Calculated properties

GaAlSTeSe (P1) by r²SCAN → calculated band gap 2.43 eV
La6Cu3Ni (Amm2), -0.5% uniaxial strain along [010] by HSE → calculated band gap 0.00 eV
Be3Hg2ZnSe6 (P3m1) by LC-ωPBE → calculated band gap 5.64 eV
ZnLaSn (I4/mmm), on the lattice of MgLaSn by HISS → calculated band gap 0.00 eV
CuGaW2O6 (R3), +1.6% biaxial strain in the (0001) plane by r²SCAN → calculated band gap 0.00 eV
TeSe2 (R-3m) by sX-LDA → calculated band gap 0.26 eV
LuYTa2O8 (P2) by HSE → calculated band gap 5.83 eV
RbTlPb2Cl6 (R3), on the lattice of KTlPb2Cl6 by WC → calculated band gap 2.76 eV
Mo4Rh3Pt (Fmm2) by LAK → calculated band gap 0.00 eV
BeCd3S4 (P-43m), +1% biaxial strain in the (001) plane by r2SCAN+D3(BJ)-ATM → calculated band gap 2.17 eV
LiO (P-6m2) by HSE → calculated band gap 4.10 eV; vs experimental value: LiO (P63/mmc): optical gap 3.0 eV (powder, 295 K, UV/Vis diffuse reflectance)
NbReSSe3 (P3m1) by LDA → calculated band gap 0.00 eV
Y2Au2SO3 (Pm) by HISS+SOC → calculated band gap 3.46 eV
Zr3S4Se2 (P3m1) by HSE06+D3(BJ) → calculated band gap 1.32 eV
NaLiCdTiO4 (I-4), +3% biaxial strain in the (001) plane, other dimensions held by HSE → calculated band gap 4.29 eV
Mg3ZnO4 (Pmmm), at 16 GPa by WC → calculated band gap 3.49 eV
Nb2Ti2CN2 (Imm2) by HSE → calculated band gap 0.00 eV
chalcopyrite MgGeAs2, at 1.5 GPa by HSE → calculated band gap 1.65 eV
ScInAl2N4 (P-4m2), +2.4% biaxial strain in the (001) plane, other dimensions held by LDA → calculated band gap 1.76 eV
Cd4ZnSTe4 (R3m) by TASK → calculated band gap 1.52 eV
Fe9Ge (C2/m), at 10 GPa by r²SCAN → calculated band gap 0.00 eV
Ba3Lu4O9 (R32), +1.8% shear strain between [11-20] and [1-100] by DSH → calculated band gap 6.03 eV; vs experimental value: unstrained Ba3Lu4O9 (R3): band gap 5.64 eV (powder, diffuse reflectance)
CdZn2STe2 (I-4m2), -1.5% uniaxial strain along [001] by GGA-PBEsol → calculated band gap 0.82 eV
Tl2InH3F6 (C2/m) by HISS → calculated band gap 3.74 eV
Ca2LaTaO6 (R-3), +1.6% biaxial strain in the (0001) plane, other dimensions held by optB88-vdW → calculated band gap 3.58 eV
Al2PSb (P3m1), at 1 GPa by GGA-PBEsol → calculated band gap 0.30 eV
LuSc3N4 (P-6m2) by B3PW91 → calculated band gap 1.82 eV
PbSnSSe (P2/m), -1.6% biaxial strain in the (010) plane by HSE → calculated band gap 0.00 eV
ordered Ge0.25Sn0.75 (Cmme) by SOGGA → calculated band gap 0.00 eV
Al2WO6 (P-31m), at 7.5 GPa by B3PW91 → calculated band gap 4.20 eV
NaAlPb2O6 (R3) by HSE → calculated band gap 1.82 eV
Cs2TeBr4I2 (I4/mmm) by HSE → calculated band gap 2.27 eV; vs experimental value: Cs2TeBr4I2 (alloy, Fm-3m): band gap 1.73 eV (300 K, UV-vis absorption)